DFT results

RbIn4 [I4/mmm] by GGA-PBEsol (remark: without LO-TO splitting) -> highest Γ-point phonon frequency 152 cm⁻¹
ordered Al0.75In0.25As [P-43m], at 6 GPa by r²SCAN (remark: without LO-TO splitting) -> highest Γ-point phonon frequency 398 cm⁻¹
rhombohedral LaAlO3 [R-3c], -4.5% biaxial strain in the (0001) plane, other dimensions held by r2SCAN+D3(BJ)-ATM (remark: without LO-TO splitting) -> highest Γ-point phonon frequency 811 cm⁻¹
MgP4 [P2_1/c], at 10 GPa by GGA-PBEsol (remark: without LO-TO splitting) -> highest Γ-point phonon frequency 518 cm⁻¹
LaPd2Ga [R-3m], on the lattice of LaNi2Ga by HSE (remark: without LO-TO splitting) -> highest Γ-point phonon frequency 247 cm⁻¹
Hg3AsClI2 [Pm] by PBEsol+SOC (remark: without LO-TO splitting) -> highest Γ-point phonon frequency 221 cm⁻¹
HfAuAgZn [F-43m], on the lattice of HfAuCuZn by GGA-PBEsol (remark: without LO-TO splitting) -> highest Γ-point phonon frequency 169 cm⁻¹
Mg3Nb2O8 [C2/m], -4.5% uniaxial strain along [001], other dimensions held by HISS (remark: without LO-TO splitting) -> highest Γ-point phonon frequency 916 cm⁻¹
HfOs4Pt [F-43m] by r²SCAN (remark: without LO-TO splitting) -> highest Γ-point phonon frequency 257 cm⁻¹
MgS2 [Pa-3] by GGA-PBEsol (remark: without LO-TO splitting) -> highest Γ-point phonon frequency 490 cm⁻¹
Ba6ZrSe5O3 [Fmm2] by MACE-MPA-0 (machine-learned potential) (remark: without LO-TO splitting) -> highest Γ-point phonon frequency 616 cm⁻¹
PtNi4Al5 [P4/mmm] by GGA-PBEsol (remark: without LO-TO splitting) -> highest Γ-point phonon frequency 372 cm⁻¹
ZrCdCu [P-6m2] by MACE-MPA-0 (machine-learned potential) (remark: without LO-TO splitting) -> highest Γ-point phonon frequency 184 cm⁻¹
MgO, +1.5% uniaxial strain along [111] by r²SCAN (remark: without LO-TO splitting) -> highest Γ-point phonon frequency 397 cm⁻¹ [measured: unstrained MgO (rocksalt, Fm-3m): highest zone-centre phonon 401 cm⁻¹ (powder, IR absorption)]
PbZn3Se3Te [P3m1], on the lattice of CdZn3Se3Te by GGA-PBEsol (remark: without LO-TO splitting) -> highest Γ-point phonon frequency 228 cm⁻¹
fergusonite LuNbO4 [C2/c] by r²SCAN (remark: without LO-TO splitting) -> highest Γ-point phonon frequency 812 cm⁻¹
Sc2VC2 [C2/c] by MACE-MPA-0 (machine-learned potential) (remark: without LO-TO splitting) -> highest Γ-point phonon frequency 652 cm⁻¹
eta-Ti3N2 [R-3m], at 5 GPa by MACE-MPA-0 (machine-learned potential) (remark: without LO-TO splitting) -> highest Γ-point phonon frequency 553 cm⁻¹
Zr2Sn3S7Se3 [P3m1] by rVV10 (remark: without LO-TO splitting) -> highest Γ-point phonon frequency 325 cm⁻¹
ZrTiGe [I4/mmm] by SevenNet-l3i5 (machine-learned potential) (remark: without LO-TO splitting) -> highest Γ-point phonon frequency 260 cm⁻¹
Y6Co4NiPd [I4/mmm], +2.4% uniaxial strain along [100] by GGA-PBEsol (remark: without LO-TO splitting) -> highest Γ-point phonon frequency 201 cm⁻¹
NbAuAl2 [P4/mmm] by MACE-MPA-0 (machine-learned potential) (remark: without LO-TO splitting) -> highest Γ-point phonon frequency 284 cm⁻¹
Rh4ZnGe2 [P4/mmm] by GGA-PBEsol (remark: without LO-TO splitting) -> highest Γ-point phonon frequency 277 cm⁻¹
SnPt2S4Se2 [P3m1], +1.5% uniaxial strain along [1-100] by r2SCAN+D3(BJ) (remark: without LO-TO splitting) -> highest Γ-point phonon frequency 341 cm⁻¹